PBE run on WMoSi4, (100) film, about 8 Å thick ({001} on the underlying tetragonal axes) finished: DOS within ~0.2 eV of EF = 0.549 states/eV per atom
rSCAN run on GaAlPSb (11-20) in R3m, rhombohedral, 8.3 Å film finished: IP = 5.32 eV
PBE run on Li4SbVO6 in C2, monoclinic finished: a = 5.271 angstrom, lattice constant b = 8.987 angstrom, cell parameter along the c axis = 5.208 angstrom
PBE run on InGaAs2 (11-20) in P3m1, trigonal, 4.1 Å film finished: theoretical band gap = 1.72 eV [measured: Ga0.5In0.5As (alloy, F-43m): band gap 0.72 eV (polycrystal, 300 K, direct, n = 5e16 to 2.5e18 cm-3, photoconductivity)]
LDA run on W2MoS4Se2 in Cm, monoclinic, neutral Se vacancy defect (VSe) (next to 1 Mo and 2 W), 27-atom cell finished: theoretical largest gap near EF = 0.457 eV, theoretical gap between the highest occupied and lowest unoccupied levels = 0.457 eV
PBEsol run on rock-salt titanium nitride (110) in Fm-3m, cubic, 4.5 Å film finished: mean nearest-neighbour distance = 2.043 angstrom, extent of the slab's atomic coordinates along the surface normal = 2.936 angstrom, shortest interatomic distance = 1.997 angstrom
MACE-MPA-0 (machine-learned potential) run on ZrSn3S8 in R-3m, rhombohedral finished: formation energy per atom = -0.65 eV/atom
PBE0@PBE run on Li2ZrMoO6 in R3, rhombohedral finished: theoretical largest gap near EF = 5.740 eV, theoretical gap between the highest occupied and lowest unoccupied levels = 5.740 eV
r2SCAN run on Au2CuSn3 (10-10) in P-3m1, trigonal, 11.1 Å film (remark: doubtful: it includes the strain energy of another functional's geometry) finished: surface energy γ = 0.72 J m-2
PBE run on BaSrCuWO6 in I-4, tetragonal finished: highest spin magnetic moment among all atomic sites = 0.566 Bohr magnetons, Sr2CuWO6–Ba2CuWO6 mixing energy (I4/m endmembers as reference) = 7.852 meV per atom
PBEsol run on LiHf2Rh4In in R-3m, rhombohedral, neutral Rh vacancy defect (VRh) (next to 4 Hf, 1 In, 3 Li and 6 Rh), 32-atom cell finished: mean outward NN displacement Δr around the defect = -0.013 angstrom, largest displacement of a host atom = 0.125 angstrom
PBE0 run on Cd4SeS3 in P-43m, cubic (remark: doubtful: it includes the strain energy of another functional's geometry) finished: CdSe–CdS mixing energy (F-43m endmembers as reference) = 4.544 meV per atom
rSCAN run on Mo4Se3STe4, free-standing 2D crystal (remark: doubtful) finished: IP = 5.90 eV
PBE run on cobalt diphosphide (010) in P2_1/c, monoclinic, 5.5 Å film finished: theoretical band gap = 0.37 eV [measured: bulk CoP2 (P21/c): band gap 0.34 eV (powder, temperature dependence of resistivity)]
PBE run on In4P2NSb in Pmm2, orthorhombic, In-site Sn (SnIn) (next to 2 N), 12.5% Sn finished: DOS within ~0.4 eV of EF = 0.179 states/eV per atom
PBEsol run on magnesium silicon arsenide (010) in Pna2_1, orthorhombic, 12.6 Å film finished: IP = 5.34 eV
HSEsol run on α-rhodium(III) oxide, neutral interstitial O (O(i)), 40-atom cell finished: theoretical largest gap near EF = 2.417 eV, theoretical gap between the highest occupied and lowest unoccupied levels = 2.417 eV [measured: undoped Rh2O3 (I, R-3c): band gap 1.4 eV]
r2SCAN run on Zr2TaC3 (10-10) in P-3m1, trigonal, 5.6 Å film finished: surface energy γ = 3.42 J m-2
PBE run on Hf7ZrSi8 in C2, monoclinic finished: mean separation ⟨d⟩ between zirconium and its 7 closest neighbors = 2.775 angstrom, mean separation ⟨d⟩ between hafnium and its 7 closest neighbors = 2.768 angstrom
PBEsol run on InCu3O2 in R-3m, rhombohedral, In-site Zn (ZnIn), 1 in 4 finished: energy of substitution = 0.42 eV
PBEsol run on B11 TiCu (100), 6.2 Å film finished: electron work function = 3.66 eV
SevenNet-0 (machine-learned potential) run on PbSiO3 in Pm-3m, neutral O vacancy, 40-atom cell, from the pure elements finished: energy of formation = 4.09 eV
PBE run on KSrCO3F (11-20) in P-6m2, hexagonal, 10.5 Å film (remark: doubtful: it includes the strain energy of another functional's geometry) finished: surface energy γ = 0.42 J m-2
r2SCAN run on beta-cesium chromium trichloride (remark: not the ground state) finished: shortest interatomic distance = 2.382 angstrom